## ThRh2Ge2 [I4/mmm, tetragonal]
HSE06 results
V/N: 17.9 Å³ per atom

## NaScSnO4 [Pmc21]
LDA results
V/N: 11.5 Å³ per atom

## Ag2Al2TeS3 [C2, monoclinic]
HSEsol results
V/N: 22.7 Å³ per atom

## Ni8O7 [P-3m1]
r2SCAN results
V/N: 9.2 Å³ per atom

## Fe4GeBAs [P4/mbm]
r2SCAN results
V/N: 12.1 Å³ per atom

## Sn6SiO8 [F-43m, cubic]
r2SCAN results
V/N: 18.5 Å³ per atom
experiment: Sn6SiO8 (P63mc): volume 18.77 Å³/atom (diffraction)

## TiCuSi [P4/nmm, tetragonal]
LDA results
V/N: 13.1 Å³ per atom

## Gd4VO4Se4 [C2/m]
r2SCAN results
V/N: 19.4 Å³ per atom